Compound & Symmetry & Method & Remark & Result & experiment \\
\hline
Th2CBr3 & #12 & HSE06 & - & calculated least direct gap 0.84 eV; calculated band gap with spin-orbit coupling 0.28 eV & - \\
LiZn2GaSe4 (lithium zinc gallium selenide) & #121 & HSE06 & - & calculated least direct gap 2.81 eV; calculated band gap with spin-orbit coupling 2.69 eV & - \\
InRe4C14O14I3 & #2 & HSE06 & - & calculated least direct gap 2.83 eV; calculated band gap with spin-orbit coupling 2.67 eV & - \\
Ba4In2Te2Se5 & #127 & HSE06 & - & calculated least direct gap 2.71 eV & - \\
CrN2 & P63/mmc & HSE06 & - & calculated least direct gap 0.72 eV & - \\
LaTaON2 & #69 & HSE06 & - & calculated least direct gap 1.67 eV; calculated band gap with spin-orbit coupling 1.60 eV & LaTaON2 (alloy, Imma): band gap = 2.0 eV (optical measurement); LaTaON2 (perovskite): optical gap = 2.0 eV (powder, 298 K, diffuse reflectance onset) \\
Sr2HfS4 (strontium hafnium sulfide) & #61 & HSE06 & - & calculated least direct gap 2.41 eV; calculated band gap with spin-orbit coupling 2.36 eV & - \\
Fe3Si2O8 & #14 & HSE06 & - & calculated least direct gap 1.43 eV & - \\
SrCeN2 & R-3m & HSE06 & - & calculated least direct gap 2.10 eV; calculated band gap with spin-orbit coupling 2.02 eV & - \\
Zr2I3Br & #31 & r2SCAN & - & calculated least direct gap 0.54 eV & - \\
Ba2Sb2O7 & #2 & HSE06 & - & calculated least direct gap 3.50 eV & - \\
Ag3Hg2In3Te8 (silver mercury indium telluride) & #81 & HSE06 & - & calculated least direct gap 0.52 eV & - \\
AuGeAs & #5 & r2SCAN+rVV10 & - & calculated least direct gap 0.61 eV & - \\
BaMgO2 & Cmcm & HSE06 & - & calculated least direct gap 4.81 eV; calculated band gap with spin-orbit coupling 4.68 eV & - \\
LaTiSbO6 & #149 & r2SCANh & - & calculated least direct gap 4.55 eV; density 5.52 g/cm³; energy above competing phases 7 meV/atom & - \\
BaLaCuTe3 & Pnma & HSE06 & - & calculated least direct gap 1.41 eV; calculated band gap with spin-orbit coupling 1.17 eV & - \\
LaPrCr2O6 (lanthanum praseodymium chromium oxide) & #26 & HSE06 & 4f levels left out & calculated least direct gap 4.45 eV & - \\
MgCdGe2P4 & #82 & r2SCAN+rVV10 & - & calculated least direct gap 1.74 eV & - \\
ScAsTe & #62 & r2SCAN & - & calculated least direct gap 0.36 eV & - \\
Cu2ZnGeTe2S2 & #31 & r2SCAN & - & calculated least direct gap 0.83 eV & - \\
BiSbTe3 & P2/m & HSE06 & - & calculated least direct gap 0.64 eV & - \\
Ba2ZnS3 & Pnma & HSE06 & - & calculated least direct gap 2.95 eV; density 4.49 g/cm³; energy above competing phases -7 meV/atom & band gap = 3.18 eV (powder, optical absorption spectrum), density = 4.52 g/cm³ (orthorhombic, calculated from lattice parameters) \\
BaNb2V2O11 (barium niobium vanadium oxide) & #166 & r2SCAN & - & calculated least direct gap 2.62 eV & - \\
ZrGeTe3 & #148 & HSE06 & - & calculated least direct gap 0.66 eV; calculated band gap with spin-orbit coupling 0.29 eV & - \\